Simulation summary

- ordered GaP0.5As0.5 [Cm], biaxially strained by -3% in the (100) plane: HSE06@PBE computed smallest valence-to-conduction band gap at the same k-point 1.883 eV [observed: GaP0.5As0.5 (alloy, F-43m): smallest direct gap 2.04 eV (polycrystal, 1e+17 carriers per cm³, 300 K, electroreflectance)]
- ordered ZrS0.25Se0.25Te1.5, 2D sheet: PBE+D3(BJ) work function 4.88 eV
- Au2CuClBr2 [P3m1]: r2SCAN+D3(BJ) computed E_gap 0.00 eV
- α-lithium metaaluminate, uniaxial strain ε = +1.6% along [1-100]: rigid-ion Morse (force field) average volume per atom 8.0 Å³/atom [observed: unstrained LiAlO2 (P41212): volume 10.52 Å³/atom (diffraction)]
- tantalum sulfide Ta2S5 [C2/m]: RPBE K_0 29 GPa
- Mn2Cu9Bi3 intermetallic [Amm2]: PBE average volume per atom 16.5 Å³/atom
- ScInGaAlO6 [R3], biaxially strained by +1.5% in the (0001) plane: PBEsol strain component in the direction normal to (0001) -1.252 %
- indium gallium aluminum nitride InGa3Al2N6 [Cm], biaxially strained by -3% in the (010) plane: PBEsol harmonic mean of the directional hole effective masses 0.612 m_e, ΔE vs. the undeformed cell 23.75 meV atom⁻¹, mean in-plane stress σ_∥ (positive = tensile) -10.71 GPa